First-principles data

[the free ion's multiplets] NpGa₆ [P4/nbm]: free f ion's effective moment at 300 K = 2.9 μB
[HSE06] yttrium oxytelluride [I4/mmm]: calculated band gap = 1.64 eV
[r2SCAN+D4] arsenic triiodide [P2₁/c]: volume = 39.8 Å³/atom; vs experiment: AsI3 (R-3): volume = 40.19 Å³/atom (diffraction)
[r²SCAN] RbMg₂Zn₂As₃ [R3̄m]: formation energy = -0.63 eV/atom